Simulation summary

Sc4Zr5(110) (I4/mmm), 6.7 Å film by r2SCAN+D3(BJ)-ATM → work function Φ 3.30 eV
Zr8Cu(100) (I4/mmm), 9.5 Å film by PBEsol → surface energy per unit area 1.88 J/m²
NbW2MoS8 (Pmm2), bismuth-on-tungsten substitution (site 2 of 2), 1 in 4 by GFN1-xTB (tight binding) (remark: doubtful: it relaxed to a cell whose proportions differ from the given one's by over 8%) → density of states within about 0.4 eV of the Fermi energy 0.530 states/eV per atom
Ti7Cr6 (R-3m) by LDA → density of states within about 0.4 eV of the Fermi energy 1.223 states/eV per atom
lead metastannate(11-20) (R-3), 10.9 Å film by r²SCAN → surface energy per unit area 0.76 J/m²
Y2C3N6 (R-3c) by PBEsol → average volume per atom 16.0 A^3/atom
NbWSe3Te (P3m1), bromine-on-tellurium substitution (site 2 of 2), 1 in 6 by optB88-vdW (remark: doubtful: it includes the strain energy of another functional's geometry) → ΔE_sub -0.21 eV
Zr4TiCrN6 (P3m1), boron-on-nitrogen substitution (site 3 of 6), 1 in 24 by PBEsol → lattice parameter a 3.167 Å, lattice constant c 15.03 Å, ⟨d⟩ from the doped site to its 6 NNs 2.286 Å, relative variation of the volume per atom 0.815 %
In7AsSb6 (R3m) by HSE06 → density of states within about 0.4 eV of the Fermi energy 0.055 states/eV per atom
YCu2Ga2(100) (P4/nmm), 6.1 Å film by LDA → calculated Eg 0.00 eV
La3AgSnS7 (P63), phosphorus-on-sulfur substitution (site 2 of 3), 1 in 14 by PBEsol (remark: doubtful) → calculated maximum gap around the Fermi energy 0.762 eV
Ni7Sn (Fm-3m), neutral nickel-on-tin antisite, 32-atom cell by HISS → net μ_spin per cell 23.25 μ_B, maximum site-projected spin moment 0.932 μ_B
RhTeCl (C2/m), 2D sheet, 3 layers by r2SCAN+rVV10 → IP 5.50 eV
Zr3O (P6322), rhenium-on-zirconium substitution, 1 in 18 by HSE06 → ΔE_sub 2.27 eV
cadmium sulfide(11-20) (R3m), 10.3 Å film by LDA → calculated Eg 1.50 eV; vs expt.: bulk CdS (phase not stated): band gap 2.4 eV (bulk macrocrystals)
AgHg2AlS4 (I-42m), (100) surface, 5.8 Å film by HSE06 → calculated smallest valence-to-conduction band gap at the same k-point 3.176 eV
TlCuSe (P4/nmm) by LC-ωPBE (remark: doubtful) → calculated maximum gap around the Fermi energy 4.786 eV, calculated occupied-unoccupied gap 4.786 eV; vs expt.: TlCuSe (P4/nmm): band gap 0.56 eV (polycrystal, doped, Arrhenius fit of Hall carrier density)
AlB2-type BaGa2 (P6/mmm), (11-20) surface, 13.1 Å film by PBEsol → work function Φ 3.19 eV
KP2BiSe6 (P21) by PBEsol → calculated maximum gap around the Fermi energy 1.727 eV, calculated occupied-unoccupied gap 1.727 eV
ordered Ga0.625Al0.375Sb (Cm), tellurium-on-antimony substitution (site 2 of 8), 1 in 24 by r²SCAN → calculated maximum gap around the Fermi energy 0.399 eV, calculated occupied-unoccupied gap 0.000 eV
MgBiO3 (R3), Be substituting for Mg (site 1 of 2), 1 in 8 by r²SCAN → ΔE_sub 2.03 eV
MgCo4Sn6(001) (I-42m), 9.3 Å film by LDA → density of states within about 0.2 eV of the Fermi energy 0.542 states/eV per atom
Mn5Ge(100) (Cmmm), 7.4 Å film by r²SCAN (remark: doubtful) → density of states within about 0.2 eV of the Fermi energy 0.869 states/eV per atom, spin polarisation in the vicinity of the Fermi level -18.96 %, maximum site-projected spin moment 3.560 μ_B
Hf3Ta2NbC6 (P3m1) by r2SCAN+SOC → density of states within about 0.4 eV of the Fermi energy 0.240 states/eV per atom
tetragonal Cu3AsS4, selenium-on-arsenic substitution, 1 in 4 by HSE06 → density of states within about 0.4 eV of the Fermi energy 0.133 states/eV per atom
BaCuSi (P213), cesium-on-barium substitution, 1 in 8 by PBEsol → ΔE_sub 1.71 eV
Si2Se (Cmcm), 2D sheet, 2 layers by LDA → work function Φ 4.82 eV
Co2RuPdCu3 (Fmm2) by r²SCAN → net spin moment 0.60 μB per atom
MgCd2ZnTeS3 (Cm) by PET-OMAD-S (machine-learned potential) → bulk elastic modulus 55 GPa
Mo2IrRh (Pmm2) by optPBE-vdW → density of states within about 0.4 eV of the Fermi energy 0.778 states/eV per atom
Ag4Cu3(100) (I4mm), 5.6 Å film by PBEsol (remark: doubtful: the cells may differ in a second way, such as a distortion that only some of them made, so their differences needn't come from the stated change) → density of states within about 0.2 eV of the Fermi energy 0.308 states/eV per atom
Hf6CuTe2 (P-62m), (10-10) surface, 6.5 Å film by vdW-DF3-opt1 (remark: doubtful: it includes the strain energy of another functional's geometry) → surface energy per unit area 1.46 J/m²